With DFT (PBEsol), we obtain for Ir₂Co₅Ni₃ in No. 156 a cell volume per atom of 11.4 Å3/atom.
With DFT (PBEsol), we obtain for AlAsO₄ in No. 20 a cell volume per atom of 15.5 Å3/atom. When AlAsO4 (P3121) is measured, the volume is 13.66 Å³/atom (diffraction).